Crystal & Symmetry & Case & Functional & Computed E$_g$^dir [eV] & expt. \\
\hline
(110)-oriented MgZn$_2$O$_3$ surface & Cmc2$_1$ & 9.7 Å slab & DFT (r2SCAN) & 2.394 & MgZn2O3 (alloy, P63mc): band gap 3.99 eV (film, optical transmission) \\